Computed values

[PBEsol] PdAu in R-3m (remark: without LO-TO splitting): ω_max(Γ) = 200 cm⁻¹
[LDA] MoZrN2 in #187 (remark: without LO-TO splitting): ω_max(Γ) = 566 cm⁻¹
[PBEsol] B2 FeCo (remark: without LO-TO splitting): ω_max(Γ) = 249 cm⁻¹
[PET-OMat-S+D3(BJ) (machine-learned potential)] 2H-WSe2, biaxial ε_∥ = +1%, (0001) plane (remark: without LO-TO splitting): ω_max(Γ) = 303 cm⁻¹; vs observed: unstrained WSe2 (P63/mmc): highest zone-centre phonon = 310 cm⁻¹ (resonant Raman scattering)
[PET-MAD-S 1.6 (machine-learned potential)] AlSbP2I2 in #10 (remark: doubtful: it relaxed to a cell whose proportions differ from the given one's by over 8%; without LO-TO splitting): ω_max(Γ) = 496 cm⁻¹
[PET-OMat-S (machine-learned potential)] VSnS4 in Cmmm (remark: without LO-TO splitting): ω_max(Γ) = 356 cm⁻¹
[PET-MAD-S 1.6 (machine-learned potential)] MgO in F-43m, on the lattice of ZnO (remark: without LO-TO splitting): ω_max(Γ) = 520 cm⁻¹; vs observed: unstrained MgO (rocksalt, Fm-3m): highest zone-centre phonon = 396.5 cm⁻¹ (single crystal, 295 K, infrared reflectance)
[PBE] V2Cl3Br3, atomically thin sheet, in the Ti2Cl3Br3 lattice (remark: without LO-TO splitting): ω_max(Γ) = 330 cm⁻¹
[SevenNet-0 (machine-learned potential)] KTlSnF6 in P3m1 (remark: without LO-TO splitting): ω_max(Γ) = 518 cm⁻¹
[MACE-MPA-0+D3(BJ) (machine-learned potential)] CdHgI4 in P-4m2, -2.25% biaxial strain in the (001) plane (remark: without LO-TO splitting): ω_max(Γ) = 165 cm⁻¹
[rev-vdW-DF2] YLuCl6 in #5, under uniaxial strain of +1% in the [100] direction (remark: without LO-TO splitting): ω_max(Γ) = 266 cm⁻¹
[PBE] W2CoNi in #47 (remark: without LO-TO splitting): ω_max(Γ) = 244 cm⁻¹
[GFN1-xTB (tight binding)] W3MoSe7Te in #156 (remark: without LO-TO splitting): ω_max(Γ) = 308 cm⁻¹
[LDA] AlBN2 in P-4m2, -1.2% biaxial strain in the (001) plane (remark: without LO-TO splitting): ω_max(Γ) = 969 cm⁻¹
[PBE] A15 V3As, biaxial ε_∥ = +0.5%, (110) plane (remark: without LO-TO splitting): ω_max(Γ) = 286 cm⁻¹
[r2SCAN] SrPbSn2O6 in #123 (remark: without LO-TO splitting): ω_max(Γ) = 755 cm⁻¹
[MACE-MPA-0+D3(BJ) (machine-learned potential)] Cu2GaAlO4 in #12 (remark: without LO-TO splitting): ω_max(Γ) = 695 cm⁻¹
[PET-OMat-S (machine-learned potential)] Ni2OS in #166 (remark: without LO-TO splitting): ω_max(Γ) = 398 cm⁻¹
[r2SCAN] SrPbTi2O6 in #25, [001], [100] shear strain component = +3% (remark: without LO-TO splitting): ω_max(Γ) = 723 cm⁻¹
[PBEsol] chalcopyrite AgInSe2, biaxial ε_∥ = -2%, (001) plane (remark: without LO-TO splitting): ω_max(Γ) = 207 cm⁻¹; vs observed: unstrained AgInSe2 (I-42d): highest zone-centre phonon = 219 cm⁻¹ (single crystal, polarised far-infrared reflectivity at room temperature)
[LDA] wurtzite ZnO, under uniaxial strain of +2% in the [1-100] direction (remark: without LO-TO splitting): ω_max(Γ) = 547 cm⁻¹; vs observed: ZnO (P63mc): highest zone-centre phonon = 552 cm⁻¹ (the silent B1 mode, at 10 K, by inelastic neutron scattering, on a single crystal)
[PET-OMAD-S (machine-learned potential)] PbSi2C2Sn in #44 (remark: without LO-TO splitting): ω_max(Γ) = 872 cm⁻¹
[PBE+D3(BJ)] 1T-HfSe2 in P-3m1, -0.8% biaxial strain in the (0001) plane (remark: without LO-TO splitting): ω_max(Γ) = 223 cm⁻¹
[MACE-MPA-0 (machine-learned potential)] NaLiNi4O6 in P-3m1 (remark: without LO-TO splitting): ω_max(Γ) = 440 cm⁻¹
[MACE-MPA-0 (machine-learned potential)] half-Heusler HoNiSb (remark: without LO-TO splitting): ω_max(Γ) = 175 cm⁻¹
[PBEsol] W2MoSi6 in #21 (remark: without LO-TO splitting): ω_max(Γ) = 422 cm⁻¹
[SevenNet-0 (machine-learned potential)] LaYSc2O6 in #123 (remark: without LO-TO splitting): ω_max(Γ) = 767 cm⁻¹
[PBE] 3C-SiC in #216, at a pressure of 4 GPa (remark: without LO-TO splitting): ω_max(Γ) = 791 cm⁻¹; vs observed: SiC (3C (zinc blende), F-43m) at ambient pressure: highest zone-centre phonon = 797.5 cm⁻¹ (292 K, FTIR reflectance)
[SevenNet-l3i5+D3(BJ) (machine-learned potential)] AlB6N7 in #42 (remark: without LO-TO splitting): ω_max(Γ) = 1376 cm⁻¹
[MACE-MPA-0 (machine-learned potential)] CuBiO2 in #166 (remark: without LO-TO splitting): ω_max(Γ) = 331 cm⁻¹
[vdW-DF-cx] graphite (C) in #194, [1-100], [11-20] shear strain component = +2.25% (remark: without LO-TO splitting): ω_max(Γ) = 1610 cm⁻¹; vs observed: unstrained C (graphite, P63/mmc): highest zone-centre phonon = 1588 cm⁻¹ (E1u infrared-active mode, infrared spectroscopy)
[PBEsol] Ba2SnZrO6 in #123 (remark: without LO-TO splitting): ω_max(Γ) = 713 cm⁻¹